Calculated properties

Cd2Hg3Se2TeS2 [Pm], at 1.5 GPa by r2SCANh (remark: doubtful) -> theoretical smallest direct gap 0.298 eV
BaSrSnBiO6 [F-43m] by DFT-PBEsol -> ΔHf -2.00 eV per atom
Ta2GaSi [P6_3/mmc] by PET-OMat-S (machine-learned potential) -> compression modulus 150 GPa
GeSi5 [P2/c], +2% biaxial strain in the (001) plane by DFT-PBEsol -> ΔE vs. the undeformed cell 7.976 meV atom⁻¹, mean in-plane stress σ∥ (positive = tensile) 3.051 GPa
VMnIrNi [Pmmm] by WC (remark: doubtful) -> net magnetization 0.33 μB per atom
Li2CdGe [Fm-3m] by rVV10 -> volume 16.9 Å^3/atom
Sc2Se2S [R3m] by hybrid DFT (HSE06) (remark: doubtful: it includes the strain energy of another functional's geometry) -> ΔHf -1.95 eV per atom
CO2 [Pbcn] by evGW0@r2SCAN -> theoretical band gap Eg 11.02 eV
Bi2Se2S [R3m] by sX-LDA -> theoretical smallest direct gap 0.715 eV, hole effective mass (harmonic mean over directions) 0.290 m0
HfCo2Ga [Fm-3m] by SCAN+rVV10 -> net magnetization 0.26 μB per atom; vs measured: saturation moment per atom = 0.15 μB
InGa6P4Sb3 [Cm] by r2SCAN+D4 -> median optical transition energy E_med 3.825 eV
Sr5Ag [P4/mmm] by hybrid DFT (HSE06) -> N(E) within ~0.2 eV of EF 0.925 states/eV per atom, GH 5.18 GPa, Hill-averaged Young's modulus 13.79 GPa, C11 28.99 GPa, C12 3.48 GPa, C13 10.28 GPa
Sr2CaIrO6 [P2_1/c] by MACE-MPA-0 (machine-learned potential) (remark: not the ground state) -> volume 14.2 Å^3/atom
Ba2GaTaO6 [Fm-3m] by DFT-PBEsol -> ΔHf -2.88 eV per atom
TeSeO4 [Ima2] by DFT (r2SCAN) -> hole effective mass (harmonic mean over directions) 1.551 m0
Co2In3 [P-3m1] by rMS-RPBEl -> N(E) within ~0.2 eV of EF 0.564 states/eV per atom, electron spin polarization in an energy window around EF -43.29 %, largest local magnetic moment (spin contribution) 1.104 Bohr magnetons
CaH2S2 [P-3m1] by r2SCAN+rVV10 -> C33 26.34 GPa, C44 11.45 GPa, Poisson's ratio (Voigt–Reuss–Hill average) 0.279
NbMoB2 [Amm2] by vdW-DF-cx -> volume 10.8 Å^3/atom
MnBi2S4 [C2/m], spins alternating (001) planes by WC -> largest local magnetic moment (spin contribution) 4.480 Bohr magnetons
WMo3Se8 [P-6m2], -2% biaxial strain in the (0001) plane by HSE06+D3 -> electron effective mass m* 0.45 m0
Nb2NiAs [P21/m] by hybrid DFT (HSE06) -> N(E) within ~0.2 eV of EF 0.428 states/eV per atom, GH 101.3 GPa, Hill-averaged Young's modulus 262.9 GPa, Poisson's ratio (Voigt–Reuss–Hill average) 0.297, longitudinal acoustic velocity (polycrystalline average) 6.331 km/s, vt (polycrystal) 3.402 km/s
Sr2CuO2ClI [I4mm] by PET-OMat-S (machine-learned potential) -> compression modulus 35 GPa
MoNi5 [P-62m], at 10 GPa by LAK -> N(E) within ~0.2 eV of EF 1.056 states/eV per atom
C3H6O [P2_1/c], at 6 GPa by rVV10 (remark: doubtful) -> electron effective mass m* 2.67 m0
CoPt4 [I4/mmm], no spin by RPA@PBEsol (remark: doubtful: it includes the strain energy of another functional's geometry) -> ΔE vs. the FM-initialized calculation 468.2 meV per Co atom
Heusler FeCo2Ge [Fm-3m], -3% biaxial strain in the (110) plane by LAK -> N(E) within ~0.2 eV of EF 0.141 states/eV per atom, electron spin polarization in an energy window around EF 99.03 %, largest local magnetic moment (spin contribution) 3.108 Bohr magnetons
CaPdO3 [P6_3mc] by DFT (r2SCAN) -> theoretical smallest direct gap 2.015 eV
MgTa2Pt4Zn [R-3m] by optB88-vdW -> volume 16.3 Å^3/atom
Pb3Zn2SeTe4 [R3m] by vdW-DF2 (remark: doubtful: it includes the strain energy of another functional's geometry) -> ΔHf -0.23 eV per atom
Tl2TeCl4Br2 [I4/mmm] by HSE03 -> theoretical band gap Eg 2.75 eV
TaW7 [Immm] by LAK (remark: doubtful: it includes the strain energy of another functional's geometry) -> ΔHf -0.04 eV per atom
KAgGe2H6 [Pm] by vdW-DF3-opt2 (remark: doubtful: it relaxed to a cell whose proportions differ from the given one's by over 8%) -> theoretical smallest direct gap 2.232 eV